{"formula": "In2AlGaS6", "sg": "P1", "xc": "EV93", "⟨ε_∞⟩": 5.292, "orientationally averaged refractive index in the long-wavelength limit": 2.300}
{"formula": "Fe8Co2SnSi", "sg": "I4/mmm", "xc": "PET-OMat-S (machine-learned potential)", "formation energy per atom [eV atom⁻¹]": 0.0}
{"formula": "Ag3NbS2TeSe", "sg": "Cm", "case": "-1% biaxial strain in the (001) plane", "xc": "vdW-DF3-opt1", "energy relative to the unstrained structure [meV per atom]": 1.272, "mean in-plane stress σ_∥ (positive = tensile) [GPa]": -0.704}
{"formula": "Ti4NiPd", "sg": "Cmmm", "xc": "r²SCAN", "density [g/cm3]": 6.477, "avg. NN distance r_NN [Å]": 2.673, "lattice parameter a [Å]": 4.317, "lattice constant b [Å]": 9.822, "lattice constant c [Å]": 4.312, "⟨d⟩ from the Ni site to its 12 NNs [Å]": 2.800}
{"formula": "HfTaRh2", "sg": "P-1", "xc": "HSE", "formation energy per atom [eV atom⁻¹]": -0.8}
{"formula": "CeAgGe", "sg": "P63mc", "xc": "PBEsol+SOC", "largest local magnetic moment (spin contribution) [μ_B]": 0.763, "maximum absolute m_orb over all atomic sites [μ_B]": 0.623, "experimental value": "ordered moment = 1.6 μB (for Ce, neutron powder diffraction)"}
{"formula": "magnesium aluminate spinel", "sg": "Fd-3m", "xc": "GGA-PBEsol", "lowest zone-centre optic mode frequency (negative when imaginary) [1/cm]": 254.3, "average lattice thermal conductivity at 300 K [W m-1 K-1]": 34.15, "lattice thermal conductivity (κ_xx + κ_yy + κ_zz)/3 at 300 K with one isotope per element [W m-1 K-1]": 34.56, "experimental value": "thermal conductivity = 15.1 W/(m K) (spinel, ceramic)"}
{"formula": "La3LuO6", "sg": "P3m1", "case": "+3.6% [0001] uniaxial strain", "xc": "r²SCAN", "remark": "without LO-TO splitting", "highest optical phonon frequency at Γ [1/cm]": 534}
{"formula": "K2Li2TiSe4", "sg": "C2/m", "xc": "HSE", "⟨d⟩ from the Ti site to its 6 NNs [Å]": 2.625}
{"formula": "ZnSm2Y", "sg": "P4mm", "xc": "GGA-PBEsol", "lowest zone-centre optic mode frequency (negative when imaginary) [1/cm]": 64.90}
{"formula": "LiK2BiCl6", "sg": "R3", "xc": "HSE", "calculated band gap [eV]": 4.8}
{"formula": "TaNb3AsSb3", "sg": "Pmm2", "xc": "rev-vdW-DF2", "remark": "doubtful: it includes the strain energy of another functional's geometry", "formation energy per atom [eV atom⁻¹]": -0.1}
{"formula": "BaAuNiAs2", "sg": "I-4m2", "xc": "PBEsol+DMFT", "largest long-lived d-shell local moment in the paramagnetic state [μ_B]": 0.187, "maximum instantaneous local moment of a d shell [μ_B]": 1.009, "quasiparticle mass renormalization": 1.381}
{"formula": "TaAu", "sg": "P4/nmm", "xc": "SCAN", "electronic DOS in a window of about ±0.2 eV centered on the Fermi energy [states/eV per atom]": 0.720, "mean carrier speed at the Fermi energy [10⁵ m/s]": 5.446}
{"formula": "TaSnSSe3", "sg": "P3m1", "xc": "HISS+SOC", "calculated band gap [eV]": 0.0}
{"formula": "ScZrLiZn", "sg": "P4mm", "xc": "GGA-PBEsol", "cell volume per atom [Å³/atom]": 19}